Calculated properties

r2SCAN+rVV10 run on barium scandium antimonide BaScSb (space group P4/nmm, tetragonal) finished: shear modulus = 21 GPa, Young's modulus = 53 GPa
r2SCANh run on strontium tungsten oxide Sr2WO5 (space group Pnma, orthorhombic) finished: calculated band gap = 4.20 eV [expt.: Sr2WO5 (Pna21): band gap 4.0 eV (powder, UV-vis diffuse reflectance)]
r2SCAN run on Se2S (space group P21/c, monoclinic) finished: shear modulus = 7 GPa, Young's modulus = 17 GPa
r2SCAN+U run on AlFeMn4K2O12 (space group C2/m, monoclinic) finished: density = 3.45 g/cm³, energy above competing phases = 5 meV/atom
r2SCANh run on Zn3Ge2As4P2H4 (space group I-42d, tetragonal) (remark: without LO-TO splitting) finished: highest zone-center phonon = 2270 cm-1
r2SCAN+rVV10 run on thallium copper hafnium telluride TlCuHfTe3 (space group Pnma, orthorhombic) finished: formation energy = -0.63 eV/atom
r2SCAN run on GaAsO4 (space group P21/c, monoclinic) finished: magnetic moment = 0.00 μB/atom
Boltzmann equation in r2SCAN+U, with Ga's mass set to 27 run on Fe2Ga2As2O9 (space group Pbam), temperature: 300, mass of: Ga, mass: 27.0 finished: mean width of the phonons, as a share of their frequency, at 300 K by the Boltzmann equation in r2SCAN+U, with one element's mass changed = 1.80 %, share of the lattice thermal conductivity that is tunnelling between modes at 300 K by the Boltzmann equation in r2SCAN+U, with one element's mass changed = 8.00 %, share of the heat-carrying phonons' scattering that is by four-phonon collisions at 300 K by the Boltzmann equation in r2SCAN+U, with one element's mass changed = 9.0 %, free path beyond which half of the heat is carried at 300 K by the Boltzmann equation in r2SCAN+U, with one element's mass changed = 50.7 nm
HSE06 run on ZnBeTe2 (space group P-4m2) finished: calculated least direct gap = 2.53 eV
r2SCAN+U run on erbium copper oxide ErCuO2 (space group R-3m, rhombohedral) finished: shear modulus = 38 GPa, Young's modulus = 105 GPa
r2SCANh run on barium cadmium tin phosphide BaCdSnP2 (space group R-3m, rhombohedral) finished: formation energy = -0.67 eV/atom
r2SCAN run on copper gallium aluminum oxide Cu3GaAl2O6 (space group P-3m1, trigonal), temperature: 300 finished: lattice thermal conductivity in its best direction at 300 K by the Boltzmann equation in r2SCAN = 51.02 W/(m K), mean lattice thermal conductivity with one isotope of each element at 300 K by the Boltzmann equation in r2SCAN = 42.73 W/(m K), share of the heat-carrying phonons' scattering that is by four-phonon collisions at 300 K by the Boltzmann equation in r2SCAN = 7.3 %, free path beyond which half of the heat is carried at 300 K by the Boltzmann equation in r2SCAN = 133.7 nm, lattice thermal conductivity along a at 300 K by the Boltzmann equation in r2SCAN = 37.54 W/(m K), lattice thermal conductivity along b at 300 K by the Boltzmann equation in r2SCAN = 37.54 W/(m K)
r2SCAN run on barium strontium oxide BaSr3O4 (space group R-3, rhombohedral) finished: bulk modulus = 87 GPa
r2SCAN run on barium lutetium palladium oxide BaLu2PdO5 (space group Pnma, orthorhombic) finished: density = 8.99 g/cm³, cohesive energy = 6.13 eV/atom
r2SCAN run on Mo4Zr4GeSiC6 (space group P-6m2, hexagonal) finished: logarithmic mean energy of the phonons that couple = 14.3 meV, London penetration depth without defects in r2SCAN = 119 nm, coherence length without defects in r2SCAN = 5 nm, spread of the superconducting gap over the Fermi surface in r2SCAN = 39 %, product of λ and the phonons' mean square energy in r2SCAN = 1101 meV²
r2SCAN run on Y-Bi compound YBi (space group P-6m2, hexagonal), (21-31) surface (remark: perhaps lowered by a distortion) finished: surface energy = 0.83 J/m2
vdW-DF-cx run on niobium telluride NbTe5 (space group Cmcm, orthorhombic) finished: formation energy = -0.22 eV/atom
r2SCANh run on chalcopyrite MgSiN2 (space group I-42d, tetragonal) finished: magnetic moment = 0.00 μB/atom
r2SCAN+rVV10 run on protactinium telluride PaTe5 (space group Cmcm, orthorhombic), (041) surface finished: work function = 4.81 eV
r2SCAN run on mercury vanadium oxide Hg3V2O6 (space group P-1, triclinic) finished: formation energy = -1.69 eV/atom
r2SCAN run on PtIr2TaY2Sb3 (space group I-4m2, tetragonal) finished: calculated band gap = 1.21 eV
HSE06 run on cadmium beryllium selenide CdBe5Se6 (space group Cm, monoclinic) finished: magnetic moment = 0.00 μB/atom
r2SCAN run on Al4GeC4 (space group P63mc, hexagonal) finished: volume = 11.6 Å³/atom
r2SCAN run on antiperovskite AlSc3C (space group Pm-3m, cubic) finished: density = 3.16 g/cm³, energy above competing phases = -145 meV/atom, cohesive energy = 5.35 eV/atom, states at Fermi level = 0.09 per eV per atom
r2SCAN+D4 run on Nb2CSe2 (space group P-3m1), (0001) surface finished: work function = 5.25 eV
r2SCAN+rVV10 run on HgSbAs (space group R3m, rhombohedral) finished: formation energy = 0.07 eV/atom
r2SCAN+rVV10 run on AgCuGa2Te2Se2 (space group C2) finished: shear modulus = 22 GPa, Young's modulus = 59 GPa
r2SCAN+rVV10 run on CdAgCsTeSe (space group Pnma, orthorhombic), (302) surface finished: surface energy = 0.43 J/m2
r2SCAN+rVV10 run on HgCuAgGeSe4 (space group I-4, tetragonal) finished: magnetic moment = 0.00 μB/atom
r2SCAN+U run on zinc molybdenum oxide Zn3MoO6 (space group R3, rhombohedral) finished: magnetic moment = 0.00 μB/atom
r2SCAN+DMFT at 600 K with no U on the anions and a fixed double counting run on titanium tantalum oxide TiTaO4 (space group Cmm2, orthorhombic), double counting: fixed, bands: r2scan, kelvin: 600, wavelength: 5000 finished: paramagnet's gap in DMFT's optics = 0.0 eV, reflectance at 5000 nm by DMFT = 70 %, absorption coefficient at 5000 nm by DMFT = 12.9 per μm, weight of the conductivity under 0.5 eV by DMFT, as a share of the bands' = 57 %, solar absorptance of a metal's flat surface by DMFT = 80 %, daylight transmittance of a metal's 10 nm film by DMFT = 85 %
r2SCAN run on Mn-Ir compound Mn3Ir (space group P63/mmc, hexagonal) finished: depth of absorption at 30.4 nm by TDDFT = 20.6 nm, depth of absorption at 58.4 nm by TDDFT = 6.6 nm, reflectance at 30.4 nm by TDDFT = 0.59 %, reflectance at 58.4 nm by TDDFT = 14.9 %